First-principles data

KCl | vdW-DF2 | elastic stiffness c33: 47.6 GPa | elastic stiffness c44: 6.4 GPa | elastic stiffness c66: 6.4 GPa; vs lab value: C44 6.27 GPa (single crystal, 298 K, adiabatic)
Pb4FeSb6S14 (P21/c) | r²SCAN+D4 | elastic stiffness c33: 56.7 GPa | elastic stiffness c44: 22.8 GPa | elastic stiffness c66: 11.7 GPa
NaCl-type YbS | revTPSS | elastic stiffness c33: 198 GPa | elastic stiffness c44: 39.5 GPa | elastic stiffness c66: 39.5 GPa
ZnO | revPBE | elastic stiffness c33: 189 GPa | elastic stiffness c44: 37.1 GPa | elastic stiffness c66: 41.2 GPa; vs lab value: C33 210.6 GPa (single crystal), C44 42.47 GPa, C66 44.3 GPa (hexagonal, class 6mm)
rock salt AgCl | vdW-DF3-opt2 | elastic stiffness c33: 74.4 GPa | elastic stiffness c44: 4.7 GPa | elastic stiffness c66: 4.7 GPa; vs lab value: C44 6.16 GPa (rock-salt, single crystal, 300 K)
MnB4 (P21/c) | revTPSS | elastic stiffness c33: 564 GPa | elastic stiffness c44: 252 GPa | elastic stiffness c66: 249 GPa
hexagonal HfB2 | PBE0 | elastic stiffness c33: 486 GPa | elastic stiffness c44: 284 GPa | elastic stiffness c66: 295 GPa
monticellite (CaMgSiO4) | LDA | elastic stiffness c33: 242 GPa | elastic stiffness c44: 65.9 GPa | elastic stiffness c66: 51.9 GPa
Tl3AsSe3 (R3m) | vdW-DF2 | elastic stiffness c33: 19.4 GPa | elastic stiffness c44: 3.9 GPa | elastic stiffness c66: 3.6 GPa; vs lab value: C33 37.2 GPa (acoustic velocity), C44 8.15 GPa (acoustic velocity)
V (Im-3m) | PBE+D3 | elastic stiffness c33: 297 GPa | elastic stiffness c44: 24.4 GPa | elastic stiffness c66: 24.4 GPa; vs lab value: C44 43 GPa (bcc, single crystal, 300 K, adiabatic)
δ′-LiAl3 (Pm-3m) | optB86b-vdW | elastic stiffness c33: 134 GPa | elastic stiffness c44: 38.5 GPa | elastic stiffness c66: 38.5 GPa
iron pyrite (FeS2) | r²SCAN+D3 | elastic stiffness c33: 426 GPa | elastic stiffness c44: 126 GPa | elastic stiffness c66: 126 GPa; vs lab value: C44 105.2 GPa (pyrite, single crystal, 298 K)
WB4 (P63/mmc) | vdW-DF3-opt2 | elastic stiffness c33: 974 GPa | elastic stiffness c44: 152 GPa | elastic stiffness c66: 218 GPa
β′-MgAg | RPBE | elastic stiffness c33: 72.5 GPa | elastic stiffness c44: 44.4 GPa | elastic stiffness c66: 44.4 GPa; vs lab value: C44 47.5 GPa (at 300 K, by ultrasonic pulse-echo, on a single crystal)
wurtzite CdS (P63mc) | vdW-DF3-opt2 | elastic stiffness c33: 90.0 GPa | elastic stiffness c44: 13.6 GPa | elastic stiffness c66: 14.9 GPa; vs lab value: C33 93.97 GPa (quoted from Bolef et al.), C44 14.9 GPa, C66 16.3 GPa (wurtzite, single crystal)
half-Heusler ZrNiSn (F-43m) | HSE06 | elastic stiffness c33: 259 GPa | elastic stiffness c44: 76.4 GPa | elastic stiffness c66: 76.4 GPa
delta-HfN | BLYP | elastic stiffness c33: 512 GPa | elastic stiffness c44: 107 GPa | elastic stiffness c66: 107 GPa; vs lab value: C44 150 GPa (rock salt)
B32 LiIn | vdW-DF3-opt2 | elastic stiffness c33: 37.0 GPa | elastic stiffness c44: 26.8 GPa | elastic stiffness c66: 26.8 GPa; vs lab value: C44 26.66 GPa (single crystal, 293 K, ultrasonic)
tetragonal TiBe12 | LAK | elastic stiffness c33: 310 GPa | elastic stiffness c44: 139 GPa | elastic stiffness c66: 125 GPa
otavite (CdCO3) | r²SCAN+D3 | elastic stiffness c33: 109 GPa | elastic stiffness c44: 37.9 GPa | elastic stiffness c66: 47.5 GPa
alpha-Bi | LDA | elastic stiffness c33: 49.8 GPa | elastic stiffness c44: 18.4 GPa | elastic stiffness c66: 30.4 GPa; vs lab value: C33 37.9 GPa (290 K, ultrasonic pulse echo overlap), C44 11.2 GPa (trigonal, single crystal, 298 K, adiabatic), C66 19.4 GPa (at 290 K, by ultrasonic pulse echo overlap, on a single crystal)
BeTe (F-43m) | r²SCAN+D4 | elastic stiffness c33: 103 GPa | elastic stiffness c44: 53.4 GPa | elastic stiffness c66: 53.4 GPa
NaSi3BO8 (P-1) | PBE0 | elastic stiffness c33: 114 GPa | elastic stiffness c44: 59.8 GPa | elastic stiffness c66: 38.2 GPa
cubic Laves phase LaAl2 (Fd-3m) | PBE+D3 | elastic stiffness c33: 149 GPa | elastic stiffness c44: 44.7 GPa | elastic stiffness c66: 44.7 GPa